First-principles data

formula & space group & case & theory & atomic volume [Å³ per atom] & experiment \\
\hline
InGa2SbAs2 & P3m1 & - & r2SCAN & 27 & - \\
CuS₂Sc & #156 & - & RPBE & 19 & volume 18.40 Å³/atom (diffraction) \\
HfO₆Pb₂Ti & #25 & - & rVV10+U & 14 & - \\
RuPd2NiSi4 & Pm & - & LDA & 13 & - \\
Co₅Pd & #187 & +2.4% biaxial strain in the (11-20) plane & PET-OMat-S (machine-learned potential) & 12 & - \\
Al₂GaInN₄ & #156 & -1% biaxial strain in the (0001) plane & PBE & 12 & - \\
O3-NaO₂Sc & #166 & +1.5% biaxial strain in the (0001) plane & rev-vdW-DF2 & 12 & unstrained NaO2Sc (R-3m): volume 11.77 Å³/atom (diffraction) \\
hcp Ag & P63/mmc & - & PBE & 18 & volume 17.81 Å³/atom (diffraction) \\
NaO₃Ta & #161 & - & PBEsol & 12 & NaO3Ta (Pnma): volume 12.54 Å³/atom (diffraction) \\
O₃VY & #74 & - & PBEsol & 11 & O3VY (Pnma): volume 11.14 Å³/atom (diffraction) \\
KLa₂RbS₄ & #12 & - & PET-OMat-S (machine-learned potential) & 30 & - \\
In2PAs & P-4m2 & - & PBE & 28 & - \\
Bi₃Na & #221 & - & PBEsol & 29 & - \\
diopside (CaMgSi2O6) & C2/c & +1.5% uniaxial strain along [010] & PET-OMat-S (machine-learned potential) & 12 & unstrained CaMgSi2O6 (C2/c): volume 10.93 Å³/atom (10 K, diffraction) \\
Ag₂AuBr₃ & #164 & - & PBEsol & 23 & - \\
Ru5Ir & R32 & -2% uniaxial strain along [11-20] & MACE-MPA-0 (machine-learned potential) & 14 & - \\
Li₂Mn₃O₈Ta & #12 & - & PBE & 11 & - \\
Al₂As₂GaP & #156 & at 0.5 GPa & GFN1-xTB (tight binding) & 22 & - \\
MnPS₃ & #12 & +1.6% biaxial strain in the (001) plane & optB88-vdW & 21 & - \\
CdHgTe₄Zn₂ & #82 & - & Stillinger-Weber (force field) & 31 & - \\
MoS₂Se₂W & #156 & - & LDA & 18 & - \\
AsHg₂I & #156 & - & PBE+D3(BJ) & 30 & - \\
Ga2SeS & P3m1 & - & PBE+D3(BJ) & 23 & - \\
Ge₃NiRu₅Si₃ & #44 & +0.8% uniaxial strain along [010] & PET-OMAD-S (machine-learned potential) & 13 & - \\